Computed values

Within hybrid DFT (HSE06), BNT in Pc is found to have a calculated smallest direct band-gap energy E<sub>g</sub>,dir of 3.84 eV and a calculated band gap including spin-orbit coupling of 3.69 eV. As measured, Bi0.5Na0.5TiO3 (rhombohedral perovskite, R3c) has a band gap of 3.3 eV. As measured, Na0.5Bi0.5TiO3 (alloy, R3c) has an optical gap of 3.03 eV (ceramic, direct-gap Tauc plot, UV-visible Tauc plot).

TlIrBr<sub>6</sub> in R-3 was studied in hybrid DFT (HSE06), where its calculated smallest direct band-gap energy E<sub>g</sub>,dir equals 0.50 eV.

BaSrSn in P4/nmm was studied in hybrid DFT (HSE06), where its calculated smallest direct band-gap energy E<sub>g</sub>,dir equals 0.41 eV.

Ho<sub>2</sub>CrO<sub>6</sub> in I4<sub>1</sub>/acd was studied in hybrid DFT (HSE06) (remark: 4f levels left out), where its calculated smallest direct band-gap energy E<sub>g</sub>,dir equals 2.74 eV.

Within hybrid DFT (HSE06), BN in P-6m2 is found to have a calculated smallest direct band-gap energy E<sub>g</sub>,dir of 5.72 eV. As measured, BN (hexagonal (layered), P63/mmc) has a smallest direct gap of 6.42 eV (film, 300 K, photocurrent excitation spectroscopy).

KNaBe<sub>2</sub>F<sub>6</sub> in C2/c was studied in hybrid DFT (HSE06), where its calculated smallest direct band-gap energy E<sub>g</sub>,dir equals 9.79 eV.

Within DFT (PBEsol), Al<sub>2</sub>AsHTe in P3m1 is found to have a calculated smallest direct band-gap energy E<sub>g</sub>,dir of 2.39 eV.

Tl<sub>2</sub>GeCl<sub>4</sub> in Aea2 was studied in hybrid DFT (HSE06), where its calculated smallest direct band-gap energy E<sub>g</sub>,dir equals 3.81 eV.

Within DFT (r2SCAN), NaSbS2 in P2/c is found to have a calculated smallest direct band-gap energy E<sub>g</sub>,dir of 2.00 eV. Experiment gives NaSbS2 (alloy, Fm-3m) a smallest direct gap of 2.0 eV (film, optical absorption).

AuSiAs in R3m was studied in DFT (r2SCAN), where its calculated smallest direct band-gap energy E<sub>g</sub>,dir equals 1.57 eV.

monoclinic lanthanum orthotantalate was studied in hybrid DFT (HSE06), where its calculated smallest direct band-gap energy E<sub>g</sub>,dir equals 5.17 eV.

sulvanite-type copper tantalum selenide was studied in hybrid DFT (HSE06), where its calculated smallest direct band-gap energy E<sub>g</sub>,dir equals 3.09 eV, its volumetric mass density equals 6.01 g/cc and its E<sub>hull</sub> (compound itself excluded from the hull) equals -127 meV/atom.

Within hybrid DFT (HSE06), potassium chloropalladite in P4/mmm is found to have a calculated smallest direct band-gap energy E<sub>g</sub>,dir of 3.24 eV, a volumetric mass density of 2.55 g/cc and an E<sub>hull</sub> (compound itself excluded from the hull) of -56 meV/atom. In experiments on it, the optical gap is 1.83 eV (single crystal, 8 K, optical absorption) and the density is 2.67 g/cm³ (flotation).

Within hybrid DFT (HSE06), Ga<sub>2</sub>ZrCl<sub>6</sub> in Fm-3m is found to have a calculated smallest direct band-gap energy E<sub>g</sub>,dir of 4.61 eV.

Within hybrid DFT (HSE06), Cs2PdF4 in P4/mmm is found to have a calculated smallest direct band-gap energy E<sub>g</sub>,dir of 4.08 eV.

Within hybrid DFT (HSE06), Li<sub>2</sub>TiWO<sub>6</sub> in R3 is found to have a calculated smallest direct band-gap energy E<sub>g</sub>,dir of 5.33 eV, a calculated band gap including spin-orbit coupling of 5.19 eV, a volumetric mass density of 5.38 g/cc and an E<sub>hull</sub> (compound itself excluded from the hull) of 45 meV/atom.

TaO<sub>2</sub>(ClO<sub>2</sub>) in P1 was studied in r²SCAN+rVV10, where its calculated smallest direct band-gap energy E<sub>g</sub>,dir equals 2.92 eV.

lutetium orthoborate in R3 was studied in hybrid DFT (HSE06), where its calculated smallest direct band-gap energy E<sub>g</sub>,dir equals 6.01 eV.

Within hybrid DFT (HSE06), CdInBr<sub>3</sub> in Pnma is found to have a calculated smallest direct band-gap energy E<sub>g</sub>,dir of 1.92 eV.

Within hybrid DFT (HSE06), BiTaO<sub>2</sub>F<sub>4</sub> in I-4m2 is found to have a calculated smallest direct band-gap energy E<sub>g</sub>,dir of 4.61 eV and a calculated band gap including spin-orbit coupling of 3.24 eV.

Within hybrid DFT (HSE06), Zn2BeWN4 in Pc is found to have a calculated smallest direct band-gap energy E<sub>g</sub>,dir of 4.14 eV and a calculated band gap including spin-orbit coupling of 3.94 eV.

Within hybrid DFT (HSE06), chalcopyrite MgSnP<sub>2</sub> is found to have a calculated smallest direct band-gap energy E<sub>g</sub>,dir of 2.14 eV.

SnBaLi2Se4 in I-42m, No. 121 was studied in hybrid DFT (HSE06), where its calculated smallest direct band-gap energy E<sub>g</sub>,dir equals 2.61 eV. Experiment gives it a band gap of 2.18 eV (powder).

Within DFT (r2SCAN), Be(OH)F in Cc is found to have a calculated smallest direct band-gap energy E<sub>g</sub>,dir of 7.10 eV.